First-principles data

r²SCAN gives Be$_6$MgC$_2$N$_2$ (R-3m, #166) a net magnetic moment μ of 0.00 μ_B/atom. HSE06 predicts that magnesium germanium nitride (R-3m, #166) has a calculated E$_g$^dir of 4.25 eV. Experiment gives MgGeN2 (Pna21) a band gap of 4.28 eV (film, optical transmittance). r²SCAN gives Pd3InSi4 (R-3m) a calculated band gap of 0.00 eV. PBEsol gives ZnNi$_6$Co (Fm-3m, #225) a highest magnetic moment on any atom of 1.68 μB, a μ$_{0M}$ of 0.63 T, an absolute spin polarisation at the Fermi level of 65 % and an energy by which FM order is favored over the best competing order of 23 meV per magnetic atom.